Calculated properties

W3CrO12 [Cm] by rev-vdW-DF2 => cell volume per atom 13.7 Å^3/atom
Hg₂Cd₅S₇ [#119] by LDA => cell volume per atom 23.8 Å^3/atom
MoNi₇ [#187], -0.5% equibiaxial strain in (0001) by EAM (force field) => cell volume per atom 11.4 Å^3/atom
Ag₃SbO₄ [#15] by r²SCAN => cell volume per atom 15.8 Å^3/atom
Ti₂CoCuAl₄ [#166], +0.5% equibiaxial strain in (112̄0) by r²SCAN => cell volume per atom 14.1 Å^3/atom
CaNiSn [P4/nmm], +1% uniaxial strain along [001] by PBEsol => cell volume per atom 22.0 Å^3/atom
Ti5Te4 [I4/m], -3% uniaxial strain along [110] by r²SCAN => cell volume per atom 21.5 Å^3/atom [observed: unstrained Ti5Te4 (I4/m): volume 21.65 Å³/atom (diffraction)]
Ga2SbAs [Imm2] by r²SCAN => cell volume per atom 27.2 Å^3/atom
Ba₂UMnO₆ [#225] by MACE-MPA-0 (machine-learned potential) => cell volume per atom 15.8 Å^3/atom
molybdenum ditelluride [#12] by rVV10 => cell volume per atom 26.9 Å^3/atom [observed: MoTe2 (P63/mmc): volume 24.96 Å³/atom (diffraction)]
NiAlSn [#107] by SevenNet-0 (machine-learned potential) => cell volume per atom 17.4 Å^3/atom
SrNbPSe2 [P4/mmm] by PBEsol => cell volume per atom 24.5 Å^3/atom
Pb4SSe3 [P4/mmm] by PET-OMAD-S (machine-learned potential) => cell volume per atom 27.8 Å^3/atom
ordered Cs₀.₅Rb₁.₅PdH₄ [#81], pressure: 1 GPa by PBEsol => cell volume per atom 19.9 Å^3/atom
Mg2La3LuO8 [Amm2] by r²SCAN => cell volume per atom 13.1 Å^3/atom
ordered Mg₀.₇₅Cd₀.₂₅S [#215] by PBEsol => cell volume per atom 23.1 Å^3/atom
ZrPd2Ge3 [I4/mmm] by PET-OMat-S (machine-learned potential) => cell volume per atom 18.1 Å^3/atom
pyrite-type nickel(II) fluoride by BEEF-vdW => cell volume per atom 10.8 Å^3/atom [observed: NiF2 (P42/mnm): volume 11.11 Å³/atom (diffraction)]
La₂Pd₄Pt₂Al [#12], +2.4% axial strain in the [001] direction by PBEsol => cell volume per atom 18.7 Å^3/atom
Fr₃RbAu₄ [#47] by PET-MAD-S 1.6 (machine-learned potential) => cell volume per atom 39.5 Å^3/atom
ZrFeCo₄ [#216] by r²SCAN => cell volume per atom 12.7 Å^3/atom
ordered Cs₀.₅K₀.₅MgSb₀.₇₅As₀.₂₅ [#107] by PBEsol => cell volume per atom 32.5 Å^3/atom
ordered Cd₀.₂₅Hg₀.₂₅Zn₀.₅S [#121] by MACE-MPA-0 (machine-learned potential) => cell volume per atom 23.2 Å^3/atom
arsenic [#221] by vdW-DF2 => cell volume per atom 24.2 Å^3/atom [observed: As (R-3m): volume 21.53 Å³/atom (diffraction)]